First-principles data

crystal & symmetry & system & functional & remark & result & expt. \\
\hline
In2GaAlO6 & Cm & uniaxial strain ε = -3% along [010] & MACE-MPA-0+D3(BJ) (machine-learned potential) & - & energy relative to the unstrained cell 7.468 meV/atom; uniaxial stress, positive in tension -6.957 GPa & - \\
cubic SrTiO3 & Pm-3m & - & PBE & doubtful & hole mass (harmonic mean over directions) 1.183 m_e & - \\
NbSnS4 & P-3m1 & lattice parameters set to TiSnS4 values & PBE+D3(BJ) & - & mean distance to the nearest neighbour 2.528 Å; mean distance from the Nb site to its 6 nearest neighbours 2.508 Å & - \\
ordered Sn0.5Si0.5O2 & Cmmm & +0.5% equibiaxial strain in (001) & LDA & - & volume 9.7 Å³/atom & - \\
W2MoO9 & P-3m1 & +3% equibiaxial strain in (0001) & PBE & - & strain normal to the (0001) plane -3.391 % & - \\
rock-salt CdTe & Fm-3m & -0.5% equibiaxial strain in (001) & PBEsol & - & volume 26.6 Å³/atom & unstrained CdTe (F-43m): volume 34.01 Å³/atom (diffraction) \\
ZrSiO4 & R-3m & external pressure of 2 GPa & PBE & - & change in volume -2.104 % & - \\
Mg2ScTaO6 & P4/mmm & - & SevenNet-l3i5 (machine-learned potential) & - & lowest optical phonon at the zone centre (negative if imaginary) -244.4 cm⁻¹ & - \\
ordered Ge1.5Si1.5N4 & R3 & - & PET-OMat-S (machine-learned potential) & - & volume 10.7 Å³/atom & - \\
Mo4Se5Te3 & Pm & - & r2SCAN+D3(BJ)-ATM & - & shear modulus (Hill average) 30.08 GPa; Young's modulus (Hill average) 72.84 GPa; Poisson's ratio (Hill average) 0.211 & - \\
YScIn2N4 & Pmm2 & uniaxial strain ε = +0.8% along [100] & optB86b-vdW & - & volume 12.9 Å³/atom & - \\
EuCo2Al9 & P6/mmm & external pressure of 5 GPa & PET-OMat-S (machine-learned potential) & - & volume 16.5 Å³/atom & EuCo2Al9 (P6/mmm) at ambient pressure: volume 17.40 Å³/atom (293 K, diffraction) \\